First-principles data

Formula & Symmetry & Case & Functional & Remark & Result & experimental value \\
\hline
SnZnS2 & P4/mmm & - & PET-OMAD-S (machine-learned potential) & - & volume per atom 18 Å3/atom & - \\
2H delafossite copper(I) gallium oxide & - & - & MACE-MPA-0 (machine-learned potential) & without LO-TO splitting & top zone-centre optical mode 663 cm⁻¹ & CuGaO2 (rhombohedral delafossite, R-3m): highest zone-centre phonon 729 cm⁻¹ (Raman spectroscopy) \\
Hf3SSe5 & R3 & -0.5% biaxial strain parallel to (0001) & r2SCAN+D3(BJ) & - & strain energy 0.656 meV atom⁻¹; avg. in-plane stress (+ = tension) -0.781 GPa & - \\
Ti2TaVSi4 & Pmmm & -1.2% [100] uniaxial strain & PET-OMat-S (machine-learned potential) & - & volume per atom 15 Å3/atom & - \\
LiCuIBr & P3m1 & - & PBE+U+SOC & - & C33 35.14 GPa; C44 6.60 GPa & - \\
Nb & Fm-3m & - & GFN1-xTB (tight binding) & - & volume per atom 19 Å3/atom & Nb (Im-3m): volume 18.07 Å³/atom (diffraction) \\
Nb3WC2 & Cm & - & PET-OMat-S (machine-learned potential) & - & B0 230 GPa & - \\
anatase (titania) & - & -2% biaxial strain parallel to (110) & GFN1-xTB (tight binding) & - & lowest q = 0 optical phonon frequency ν_opt (minus sign if imaginary) -42.45 cm⁻¹ & - \\